First-principles data

A vanadium substitutional on Se in AgGaO8Se2 [C2/m] (1 in 8) was studied in DD-r2SCANH, where its theoretical largest eigenvalue gap in the neighborhood of the Fermi level equals 2.872 eV, its theoretical energy gap between occupied and unoccupied states equals 1.297 eV, its net spin magnetic moment per cell equals 1 μB and its largest single-site spin moment (m_max) equals 0.537 μB.

Within HISS, barium aluminum tantalate [R-3m] is found to have a theoretical largest eigenvalue gap in the neighborhood of the Fermi level of 5.679 eV and a theoretical energy gap between occupied and unoccupied states of 5.679 eV.

Within SOGGA, a neutral Ba vacancy (site 2 of 2) in Ba6PtS5 [C2/m] (36-atom cell) is found to have a theoretical largest eigenvalue gap in the neighborhood of the Fermi level of 2.399 eV and a theoretical energy gap between occupied and unoccupied states of 0.000 eV.

SnGe2Si3N8 [R-3m] was studied in N12-SX, where its theoretical largest eigenvalue gap in the neighborhood of the Fermi level equals 3.371 eV and its theoretical energy gap between occupied and unoccupied states equals 3.371 eV.

In experiments on WS2 (P63/mmc), the band gap is 1.4 eV (indirect, bulk). Within HSE06+D3(BJ), 2H-tungsten disulfide is found to have a theoretical largest eigenvalue gap in the neighborhood of the Fermi level of 1.292 eV and a theoretical energy gap between occupied and unoccupied states of 1.292 eV.

Neutral V_Zn (site 2 of 2) in CdHgSe4Zn2 [Pm] (32-atom cell) was studied in PBEsol, where its theoretical largest eigenvalue gap in the neighborhood of the Fermi level equals 0.489 eV and its theoretical energy gap between occupied and unoccupied states equals 0.000 eV.

Within r2SCAN0, AsIn3PSb [P-4m2] is found to have a theoretical largest eigenvalue gap in the neighborhood of the Fermi level of 1.054 eV and a theoretical energy gap between occupied and unoccupied states of 1.054 eV.

Within HSE06+D3(BJ), Sb substituting for Bi (3-fold site) in BiAt [C2/m] (1 in 12) is found to have a theoretical largest eigenvalue gap in the neighborhood of the Fermi level of 0.793 eV and a theoretical energy gap between occupied and unoccupied states of 0.793 eV.

Within HSE03, Mg_Na (5-fold site) in sodium manganese pyrophosphate [P-1] (1 in 8) is found to have a theoretical largest eigenvalue gap in the neighborhood of the Fermi level of 3.728 eV, a theoretical energy gap between occupied and unoccupied states of 0.535 eV, a net spin magnetic moment per cell of 19 μB and a largest single-site spin moment (m_max) of 4.466 μB.

Measurements on SnSe2 (P-3m1) find a band gap of 1.03 eV (CdI2 type, single crystal, 77 K, indirect, forbidden transitions, phonon energy ignored, optical absorption edge). Within MS0, 1T-tin diselenide [P-3m1] is found to have a theoretical largest eigenvalue gap in the neighborhood of the Fermi level of 0.971 eV and a theoretical energy gap between occupied and unoccupied states of 0.971 eV.

Measurements on undoped SnS2 (hexagonal, P-3m1) find a band gap of 2.22 eV (300 K). Within HSE06, Zr substituting for Sn in 2H-SnS2 [P-3m1] (1 in 9) is found to have a theoretical largest eigenvalue gap in the neighborhood of the Fermi level of 1.999 eV and a theoretical energy gap between occupied and unoccupied states of 1.999 eV.

SnGe5Si8 [Cm] was studied in HSEsol, where its theoretical largest eigenvalue gap in the neighborhood of the Fermi level equals 0.770 eV and its theoretical energy gap between occupied and unoccupied states equals 0.770 eV.

As measured, HInO2 (Pmn21) has an optical gap of 3.7 eV (at an unstated temperature, by diffuse reflectance, on a powder). Within PBEsol, neutral V_In in HInO2 [P2_13] (64-atom cell) (remark: doubtful: the cell isn't fully relaxed) is found to have a theoretical largest eigenvalue gap in the neighborhood of the Fermi level of 0.863 eV and a theoretical energy gap between occupied and unoccupied states of 0.863 eV.

Neutral V_Cd (next to 3 S and 1 Se) in Cd3SSe4Zn2 [Cm] (30-atom cell) was studied in HSE06 (remark: doubtful: the moment doesn't fit the electron count, so bands are partly filled on this k-mesh), where its theoretical largest eigenvalue gap in the neighborhood of the Fermi level equals 1.494 eV, its theoretical energy gap between occupied and unoccupied states equals 0.000 eV, its net spin magnetic moment per cell equals 1 μB and its largest single-site spin moment (m_max) equals 0.479 μB.

Neutral V_O (5-fold site) in K2NaO9Ta3 [P-3m1] (45-atom cell) was studied in HSE06, where its theoretical largest eigenvalue gap in the neighborhood of the Fermi level equals 3.774 eV and its theoretical energy gap between occupied and unoccupied states equals 0.000 eV.

Neutral In_Ga (site 1 of 2) in Ga2InP3 [R3] (24-atom cell) was studied in HSE06, where its theoretical largest eigenvalue gap in the neighborhood of the Fermi level equals 1.694 eV and its theoretical energy gap between occupied and unoccupied states equals 1.694 eV.

pyrite-type CdSe2 was studied in PBEsol, where its theoretical largest eigenvalue gap in the neighborhood of the Fermi level equals 0.543 eV and its theoretical energy gap between occupied and unoccupied states equals 0.543 eV.

In the lab, undoped GeI2 (P-3m1) shows a band gap of 2.59 eV (optical measurement). Within B3PW91, Pb_Ge in germanium diiodide [P6_3mc] (1 in 8) is found to have a theoretical largest eigenvalue gap in the neighborhood of the Fermi level of 2.979 eV and a theoretical energy gap between occupied and unoccupied states of 2.979 eV.

Hf3N2O3 [Cm] was studied in DSH, where its theoretical largest eigenvalue gap in the neighborhood of the Fermi level equals 5.029 eV and its theoretical energy gap between occupied and unoccupied states equals 5.029 eV.

Within HSE06, Ge substituting for Bi (6-fold site) in SrBi2TiO6 [R3] (1 in 6) is found to have a theoretical largest eigenvalue gap in the neighborhood of the Fermi level of 1.179 eV, a theoretical energy gap between occupied and unoccupied states of 1.179 eV, a net spin magnetic moment per cell of 1 μB and a largest single-site spin moment (m_max) of 0.182 μB.

Within HSE06, neutral In_Ga (site 2 of 2) in AlGa4InSb6 [P2] (24-atom cell) is found to have a theoretical largest eigenvalue gap in the neighborhood of the Fermi level of 0.826 eV and a theoretical energy gap between occupied and unoccupied states of 0.826 eV.

Within DD-r2SCANH, H_O (site 2 of 3) in MoO5Zr [C2/c] (1 in 20) (remark: doubtful) is found to have a theoretical largest eigenvalue gap in the neighborhood of the Fermi level of 3.262 eV.

Cd3ZnS3Se [Amm2] was studied in r2SCANh, where its theoretical largest eigenvalue gap in the neighborhood of the Fermi level equals 1.850 eV and its theoretical energy gap between occupied and unoccupied states equals 1.850 eV.

Within r2SCAN+D3(BJ)-ATM, Al4As6GaIn [P3m1] is found to have a theoretical largest eigenvalue gap in the neighborhood of the Fermi level of 1.049 eV and a theoretical energy gap between occupied and unoccupied states of 1.049 eV.

When undoped YNbO4 (monoclinic fergusonite, C2/c) is measured, the band gap is 4.55 eV (powder, UV-vis diffuse reflectance). Within r²SCAN, Cu_Nb in fergusonite yttrium niobate [C2/c] (1 in 4) is found to have a theoretical largest eigenvalue gap in the neighborhood of the Fermi level of 2.993 eV and a theoretical energy gap between occupied and unoccupied states of 0.461 eV.

Within HSE06, neutral V_In (site 1 of 2) in Al3In3N8Y2 [P-4] (32-atom cell) is found to have a theoretical largest eigenvalue gap in the neighborhood of the Fermi level of 1.651 eV, a theoretical energy gap between occupied and unoccupied states of 1.651 eV, a net spin magnetic moment per cell of 1 μB and a largest single-site spin moment (m_max) of 0.401 μB.

In experiments on undoped Al2O5Si (kyanite, P-1), the band gap is 9.4 eV (300 K, normal-incidence specular reflectance). Ir_Si (site 2 of 2) in kyanite (Al2O5Si) (1 in 4) was studied in HSE06, where its theoretical largest eigenvalue gap in the neighborhood of the Fermi level equals 2.473 eV, its theoretical energy gap between occupied and unoccupied states equals 2.473 eV, its net spin magnetic moment per cell equals 1 μB and its largest single-site spin moment (m_max) equals 0.482 μB.

Within HSE06+D3(BJ), a neutral Ge interstitial in SnGeS2Se2 [P3m1] (24-atom cell) is found to have a theoretical largest eigenvalue gap in the neighborhood of the Fermi level of 0.356 eV and a theoretical energy gap between occupied and unoccupied states of 0.000 eV.

Within mBEEF, BiO4Te [Cc] is found to have a theoretical largest eigenvalue gap in the neighborhood of the Fermi level of 2.835 eV and a theoretical energy gap between occupied and unoccupied states of 2.835 eV.

In the lab, undoped LaScO3 (Pnma) shows a band gap of 6.0 eV (onset of optical conductivity). Within HSE06, Mg_Sc in lanthanum scandate [P-6m2] (1 in 12) is found to have a theoretical largest eigenvalue gap in the neighborhood of the Fermi level of 2.908 eV and a theoretical energy gap between occupied and unoccupied states of 0.000 eV.

Ge_Al in aluminum niobate [I4_1md] (1 in 6) was studied in HSE06, where its theoretical largest eigenvalue gap in the neighborhood of the Fermi level equals 2.377 eV, its theoretical energy gap between occupied and unoccupied states equals 0.994 eV, its net spin magnetic moment per cell equals 1 μB and its largest single-site spin moment (m_max) equals 0.508 μB.

Experiment gives undoped CdSnO3 (ilmenite, R-3) a band gap of 3.07 eV. Within HSE06, Br_O in ilmenite cadmium metastannate [R-3] (1 in 24) is found to have a theoretical largest eigenvalue gap in the neighborhood of the Fermi level of 2.299 eV and a theoretical energy gap between occupied and unoccupied states of 0.000 eV.